monoclinic TaMo5 (space group No. 10), -1% [100] uniaxial strain; HSE06; volume 15.7 Å³/atom
orthorhombic HHgOF (space group No. 62); r2SCAN; calculated minimum direct band gap 0.800 eV
orthorhombic TaMo2N3 (space group No. 38); PET-OMAD-S (machine-learned potential) (remark: without LO-TO splitting); ω_max(Γ) 555 cm-1
Al3P2As (space group I-4m2); GFN1-xTB (tight binding); modulus of rigidity (Hill average) 34.81 GPa; VRH-averaged elastic modulus E 89.41 GPa; second-order elastic constant C11 123.9 GPa; second-order elastic constant C12 29.94 GPa; second-order elastic constant C13 53.88 GPa; second-order elastic constant C33 98.94 GPa
orthorhombic CuAl3Ga2O8 (space group No. 44); PBEsol (remark: doubtful: the gap is so narrow that the bands may be crossed or inverted); calculated electronic band gap 0.10 eV
rhombohedral InAl3PSb3 (space group No. 160); PET-MAD-S 1.6 (machine-learned potential); modulus of rigidity (Hill average) 26.80 GPa; VRH-averaged elastic modulus E 68.85 GPa; second-order elastic constant C11 94.95 GPa; second-order elastic constant C12 35.19 GPa; second-order elastic constant C13 29.04 GPa; second-order elastic constant C33 103.3 GPa
tetragonal LaInO (space group No. 129); PBEsol; D(E) averaged from about 0.4 eV below to about 0.4 eV above EF 0.426 states/eV per atom
tetragonal SrAg2Te2 (space group No. 139); PBEsol; calculated minimum direct band gap 0.432 eV
hexagonal KScO2 (space group No. 194), lattice parameters set to RbScO2 values; HSE06; calculated electronic band gap 5.30 eV
tetragonal Ca2Mn3As2O2 (space group No. 119); r2SCAN; formation energy from the elements -1.67 eV atom⁻¹
Sr2MnSnO6 (space group I4/m), -2.4% biaxial strain in the (001) plane; AK13; maximum local spin moment 2.879 Bohr magnetons
PbSc2GeO6 (space group R3), on the lattice of PbSc2SnO6; r2SCAN (remark: without LO-TO splitting); ω_max(Γ) 635 cm-1
rhombohedral Ga4Al3PAs6 (space group No. 160), -3% [0001] uniaxial strain; HSE06 (remark: without LO-TO splitting); ω_max(Γ) 421 cm-1
Rb2LaBiSe4 (space group P2/m); r2SCAN+D3(BJ)-ATM; hole effective mass (harmonic mean over directions) 0.667 mₑ
rhombohedral CsRhF6 (space group No. 148); r2SCAN; frequency of the lowest Γ-point optical mode (negative values denote imaginary frequencies) -428.0 cm-1
tetragonal VRuCo2 (space group No. 123); HISS; bulk elastic modulus 310 GPa
LiAlSe2 (space group I-42d); GW (G0W0 from r2SCAN); calculated minimum direct band gap 4.586 eV; vs measured: LiAlSe2 (Pna21): band gap 3.6 eV (powder, optical band gap)
Cs2AgIrCl6 (space group P-3m1); HSE06; calculated minimum direct band gap 3.451 eV
orthorhombic ordered Ge0.3Si0.7 (space group No. 44), +1% [010] uniaxial strain; GFN1-xTB (tight binding); volume 22.7 Å³/atom
Cs2HgSiSe4 (space group I-4); LDA; calculated electronic band gap 1.55 eV
rhombohedral Zn2ZrTiO6 (space group No. 146); r2SCAN; volume 10.9 Å³/atom
tetragonal ordered Mg0.6Zn0.4Se (space group No. 119), +1% [110] uniaxial strain; r2SCAN; ε(0) 7.8
monoclinic TiNbCN (space group No. 11); PET-OMat-S (machine-learned potential); volume 10.6 Å³/atom
trigonal CsPtO6I (space group No. 149); MACE-MPA-0 (machine-learned potential); modulus of rigidity (Hill average) 12.93 GPa; VRH-averaged elastic modulus E 33.83 GPa; second-order elastic constant C11 96.63 GPa; second-order elastic constant C12 37.15 GPa; second-order elastic constant C13 7.92 GPa; second-order elastic constant C33 27.37 GPa
monoclinic PdPtAg10 (space group No. 12); r2SCAN; formation energy from the elements -0.04 eV atom⁻¹
rhombohedral Zr2CO (space group No. 160); OFR2; calculated electronic band gap 0.00 eV
In4GaAs3Sb2 (space group R3m), +1% biaxial strain in the (11-20) plane; r2SCAN; c 54.49 angstrom; mass density 5.449 g cm⁻³; mean nearest-neighbour distance 2.664 angstrom; minimum distance from In to its nearest neighbors 2.647 angstrom; distance from indium to the furthest atom in its first coordination sphere 2.849 angstrom; lattice strain Δd/d0 of the (11-20) planes -0.781 %
tetragonal Sn2NbTe2 (space group No. 139); LDA; formation energy from the elements -0.07 eV atom⁻¹
tetragonal Ba3Ti2S6 (space group No. 139), +1% biaxial strain in (001), no Poisson relaxation; r2SCAN (remark: doubtful); E_strained − E_unstrained 2.335 meV/atom; average in-plane stress (σxx + σyy)/2 (tensile > 0) 1.410 GPa
PbCd3TeSSe2 (space group Cm); r2SCAN; volume 30.6 Å³/atom
Cu2CdSiTe3S (space group Cm); r2SCAN; volume 25.5 Å³/atom
RuNi (space group P3m1); PBEsol; out-of-plane (c-axis) ρλ product 8.708 10⁻¹⁶ Ω m²